## Ge11Si (space group P1), neutral Si-on-Ge antisite (site 3 of 11), 36-atom cell
HSE06 results
calculated widest gap near the Fermi level: 0.851 eV
calculated gap between filled and empty levels: 0.851 eV

## NiBr2 (space group R-3m, no. 166), In_Ni, 8.33% In doping
PBE+D3(BJ) results
calculated widest gap near the Fermi level: 0.676 eV
calculated gap between filled and empty levels: 0.000 eV
expt.: undoped NiBr2 (R-3m): band gap = 3.5 eV (single crystal, 100 K, photoconductivity)

## Cu2GaAlO4 (space group P-3m1, no. 164), (0001) biaxial strain, ε_∥ = -1.2%
B3LYP results
calculated widest gap near the Fermi level: 3.451 eV
calculated gap between filled and empty levels: 3.451 eV
expt.: unstrained CuAl0.5Ga0.5O2 (alloy, R-3m): band gap = 2.84 eV (optical absorption)

## K2PtH6 (space group Fm-3m), neutral H vacancy, 36-atom cell
PBE0@PBE results
remark: doubtful
calculated widest gap near the Fermi level: 2.422 eV

## Al2AsSb (space group P1, no. 1), As_Sb× (site 3 of 3), 24-atom supercell
LDA results
calculated widest gap near the Fermi level: 0.770 eV
calculated gap between filled and empty levels: 0.770 eV

## Na3AlP2 (space group C2/c, no. 15)
PBEsol results
calculated widest gap near the Fermi level: 1.389 eV
calculated gap between filled and empty levels: 1.389 eV

## stannite Cu2CdSnS4 (space group I-42m), neutral Cu vacancy, 32-atom cell
PBE+D3(BJ) results
calculated widest gap near the Fermi level: 0.269 eV
calculated gap between filled and empty levels: 0.000 eV
expt.: undoped Cu2CdSnS4 (tetragonal, I-42m): band gap = 1.39 eV

## LaYO3 (space group P3m1), N substituting for O (site 7 of 9), 11.1% N
PBE results
remark: doubtful: the moment doesn't fit the electron count, so bands are partly filled on this k-mesh
calculated widest gap near the Fermi level: 3.154 eV
calculated gap between filled and empty levels: 0.000 eV

## layered α-LiAlO2, V_O×, 28-atom supercell
HSE06@PBE results
calculated widest gap near the Fermi level: 5.498 eV
calculated gap between filled and empty levels: 5.498 eV

## Mg3ZnO4 (space group R-3m, no. 166), H_O (next to 3 Mg and 3 Zn), 1 out of 16
HSEsol results
calculated widest gap near the Fermi level: 4.945 eV
calculated gap between filled and empty levels: 0.000 eV

## Cd3TeO6 (space group P21/c)
PW91 results
remark: doubtful: the k-points may have missed a band edge, or a crossing of bands
calculated widest gap near the Fermi level: 0.759 eV

## BaSnZr2O6 (space group Pmm2)
r²SCAN results
calculated widest gap near the Fermi level: 3.149 eV
calculated gap between filled and empty levels: 3.149 eV

## HfO2 (space group P42/nmc), under +1% of biaxial strain in the (001) plane
HSE06@PBE results
calculated widest gap near the Fermi level: 6.307 eV
calculated gap between filled and empty levels: 6.307 eV
expt.: unstrained HfO2 (phase not stated): band gap = 5.5 eV (bulk)

## beta-GaS, (0001) biaxial strain, ε_∥ = +1%
HSE06@PBE results
calculated widest gap near the Fermi level: 2.153 eV
calculated gap between filled and empty levels: 2.153 eV
expt.: unstrained GaS (beta polytype, hexagonal, P63/mmc): band gap = 2.59 eV (77 K)

## Zn3STe2 (space group P3m1, no. 156)
HSE06@PBE results
calculated widest gap near the Fermi level: 1.115 eV
calculated gap between filled and empty levels: 1.115 eV

## YScInN3 (space group P3m1, no. 156)
PBEsol results
calculated widest gap near the Fermi level: 1.115 eV
calculated gap between filled and empty levels: 1.115 eV

## MgCl2 (space group P42/mnm), S substituting for Cl, under -1% of biaxial strain in the (001) plane, 1 in 16
HSE06@PBE results
calculated widest gap near the Fermi level: 3.155 eV
calculated gap between filled and empty levels: 2.454 eV
net spin moment of the cell: 1 μB
largest spin moment on one atom: 0.454 μB
expt.: undoped MgCl2 (R-3m): band gap = 9.2 eV

## Hf3ZrSe8 (space group P-3m1)
r²SCAN+rVV10 results
calculated widest gap near the Fermi level: 0.445 eV
calculated gap between filled and empty levels: 0.445 eV

## MgGeO3 (space group C2/m, no. 12), In_Ge, 16.7% In doping
PBEsol results
remark: doubtful
calculated widest gap near the Fermi level: 2.492 eV
expt.: undoped MgGeO3 (Pbca): optical gap = 5.68 eV (polycrystal, 295 K, diffuse reflectance)

## GeSiO4 (space group Cmmm), Sn substituting for Ge, 1 in 4
PBEsol results
calculated widest gap near the Fermi level: 2.393 eV
calculated gap between filled and empty levels: 2.393 eV

## TaNb2BiO10 (space group Amm2, no. 38)
PBE0@PBE results
calculated widest gap near the Fermi level: 3.487 eV
calculated gap between filled and empty levels: 3.487 eV

## HfPtSi (space group F-43m, no. 216), Si_i×, 24-atom supercell
PBE0@PBE results
calculated widest gap near the Fermi level: 0.936 eV
calculated gap between filled and empty levels: 0.936 eV

## ScInN2 (space group R-3m, no. 166), Sc_In×, 28-atom supercell
LDA results
calculated widest gap near the Fermi level: 1.640 eV
calculated gap between filled and empty levels: 1.640 eV

## Zn5Se2Te3 (space group Cm), Al substituting for Zn (site 1 of 5), 1 in 15
PBE results
calculated widest gap near the Fermi level: 0.749 eV
calculated gap between filled and empty levels: 0.000 eV